DFT results

## V2O5 in C2, #5
r²SCAN results
remark: without LO-TO splitting
highest phonon wavenumber at q = 0 (without LO–TO splitting): 1044 cm-1
lab value: V2O5 (Pmmn): highest zone-centre phonon 992 cm⁻¹ (Raman spectroscopy)

## Ga2OF2 in C2/c
r²SCAN+rVV10 results
enthalpy of formation: -2.12 eV atom⁻¹

## Li5Al6H4 in R-3m, #166
r²SCAN+rVV10 results
mean atomic volume: 11.8 Å3/atom

## LaAsS in P21/m
r²SCAN+D4 results
net spin moment: 0.00 Bohr magnetons per atom

## Cu3AuB4Se8 in P-4, #81
r²SCAN+rVV10 results
εs: 10.7

## Zn2HfTiN4 in I-4, #82
HSE06 results
calculated smallest valence-to-conduction band separation at the same k-point: 3.85 eV

## Li7Tl in Fm-3m, #225
r²SCAN with the coupling to phonons results
electronic specific heat coefficient γ calculated with r2SCAN: 11.16 mJ/(mol K²)

## NpB2C in R-3m
r²SCAN results
ρ_calc: 9.88 g/cc
energy relative to competing phases: -18 meV per atom
cohesive energy per atom: 6.60 eV atom⁻¹
density of states at the Fermi level: 0.33 per eV per atom

## RbCaRhH6 in F-43m, #216
HSE06 results
calculated smallest valence-to-conduction band separation at the same k-point: 4.27 eV

## LiAlI4 in Pmn2_1, #31
r²SCAN results
ε_inf: 3.75

## KNb3O7 in Pmmm, #47
GGA-PBEsol results
ρ_calc: 5.37 g/cc
density of states at the Fermi level: 0.18 per eV per atom

## NaVO3 in Pc, #7
HSE06 results
calculated band gap: 2.78 eV
lab value: NaVO3 (C2/c): band gap 3.1 eV (powder, 295 K, diffuse reflectance)